We ran PET-MAD-S 1.6 (machine-learned potential) on Ti3NbAl2N2 in P3m1 (remark: without LO-TO splitting) and found that its top zone-centre optical mode is 597 cm^-1.
When intermetallic NiAgCu3Al2 in Cm is calculated with WC, the density of electronic states g(E) within roughly 0.4 eV on either side of the Fermi level is 0.318 states/eV per atom.
Experiment gives PtSn (P63/mmc) a formation enthalpy of -117 kJ/mol (give or take 0.022, at 298 K, by direct calorimetry). When NiAs-type PtSn in P63/mmc is calculated with HSE06, the E_form is -0.71 eV/atom.
When MgCuAl in I4mm (on the lattice of MgZnAl) is calculated with SCAN, the density of electronic states g(E) within roughly 0.2 eV on either side of the Fermi level is 0.322 states/eV per atom.
When TaBS in R-3m is calculated with rVV10, the average volume per atom is 14.3 Å3/atom.
We ran r²SCAN0 on ordered Zn0.5Cd0.5Se in Cmmm and found that its average volume per atom is 26.8 Å3/atom.
When Ti2CO in R3m is calculated with HSE06, the calculated bandgap is 0.00 eV.
When the silver manganese lead selenide Ag2MnPbSe4 in I-42m is calculated with LDA, the net magnetic moment μ is 0.45 μB per atom.